Calculated properties

Formula & Symmetry & Case & Method & Remark & Result & experiment \\
\hline
trigonal BaFeSbO6 & P312 & spins alternating (10-10) planes & DFT-r2SCAN & - & largest atomic spin magnetic moment 2.539 Bohr magnetons; energy relative to the ferromagnetically initialized state -8.20 meV per Fe atom & - \\
MnRh2SeO8 & P2/m & on the lattice of MnRh2TeO8 & DFT-HSE06 & - & largest atomic spin magnetic moment 3.017 Bohr magnetons & - \\
thortveitite-type manganese pyrovanadate & - & -2.4% biaxial strain in the (001) plane, other dimensions held & DFT-HSE06 & - & largest atomic spin magnetic moment 4.313 Bohr magnetons; energy relative to the unstrained structure 9.397 meV/atom; average in-plane stress (tensile positive) -5.181 GPa & unstrained Mn2V2O7 (alpha, triclinic, P-1): ordered moment = 5.19 μB (single crystal, for Mn, 4 K, single-crystal neutron diffraction refinement) \\
triclinic V2AgO6 & P-1 & at 8 GPa & DFT-r2SCAN & - & largest atomic spin magnetic moment 0.080 Bohr magnetons & - \\
tetragonal Ca2Cr2O5 & P4/mmm & on the lattice of Ca2Ti2O5 & DFT-HSE06 & - & largest atomic spin magnetic moment 2.452 Bohr magnetons & - \\
Rb2FeSe2 & Ibam & - & r2SCAN+rVV10 & - & largest atomic spin magnetic moment 3.440 Bohr magnetons & - \\
tetragonal Ba2CaRuSe6 & I4/m & - & DFT-HSE06 & - & largest atomic spin magnetic moment 0.001 Bohr magnetons & - \\
tetragonal VMoO5 (vanadyl molybdate) & P4/n & - & DFT-r2SCAN & - & largest atomic spin magnetic moment 0.967 Bohr magnetons & ordered moment = 0.41 μB (for V, 2 K, neutron powder diffraction) \\
rhombohedral Mn3Cu3Se8 & R-3m & spins up-up-down & DFT-r2SCAN & - & largest atomic spin magnetic moment 3.522 Bohr magnetons & - \\
CoPtBr6 & C2/m & spins alternating (110) planes & DFT (LDA) & - & largest atomic spin magnetic moment 2.293 Bohr magnetons & - \\
orthorhombic CoFeBi2O8 & Cmmm & +1.5% biaxial strain in the (100) plane & WC & doubtful: the result may owe much to the strain of another method's geometry & largest atomic spin magnetic moment 2.102 Bohr magnetons & - \\
cubic lanthanum cobaltite & Pm-3m & - & PBEsol+SOC & doubtful & largest atomic spin magnetic moment 1.404 Bohr magnetons & - \\
tetragonal VHfS4 & I-4 & spins alternating (110) planes & MS-B86bl & - & largest atomic spin magnetic moment 0.980 Bohr magnetons & - \\
tetragonal FeTl2 & I4_1/amd & - & DFT-HSE06 & - & largest atomic spin magnetic moment 3.126 Bohr magnetons & - \\
tetragonal Y2NiO4 & I4/mmm & - & r2SCAN+rVV10 & - & largest atomic spin magnetic moment 1.516 Bohr magnetons & - \\
rhombohedral CsOsBr6 & R-3m & at 1 GPa & rVV10+SOC & - & largest atomic spin magnetic moment 1.670 Bohr magnetons; magnitude of the largest atomic orbital magnetic moment 0.012 Bohr magnetons & - \\
tetragonal Ti2Fe2RhPdAl2 & P-4m2 & - & DFT-r2SCAN & - & largest atomic spin magnetic moment 1.030 Bohr magnetons & - \\
orthorhombic perovskite ScVO3 & - & - & DFT-HSE06 & - & largest atomic spin magnetic moment 1.615 Bohr magnetons & - \\
trigonal VMo2Se2Te4 & P3m1 & - & HISS & - & largest atomic spin magnetic moment 1.626 Bohr magnetons & - \\
triclinic C10H22MnN4O16P4 & P-1 & at 7.5 GPa & rVV10 & - & largest atomic spin magnetic moment 4.247 Bohr magnetons & - \\
monoclinic HfV2Se6 & C2/m & - & DFT-HSE06 & - & largest atomic spin magnetic moment 1.642 Bohr magnetons & - \\
trigonal LaMnSbO6 & P312 & -2% biaxial strain in the (0001) plane & PBEsol+SOC & - & largest atomic spin magnetic moment 2.674 Bohr magnetons; magnitude of the largest atomic orbital magnetic moment 0.021 Bohr magnetons & - \\
Rb2MnF6 & P63mc & spins ferromagnetic & LDA+U & - & largest atomic spin magnetic moment 2.877 Bohr magnetons & - \\
triclinic CuMnO2 & P-1 & +1% uniaxial strain along [100], other dimensions held & DFT-PBEsol & - & largest atomic spin magnetic moment 3.488 Bohr magnetons; energy relative to the unstrained structure 0.668 meV/atom; longitudinal stress in uniaxial tension (+) or compression (−) 2.336 GPa & unstrained CuMnO2 (triclinic, magnetically ordered, P-1): ordered moment = 3.05 μB (powder, for Mn, earlier neutron diffraction) \\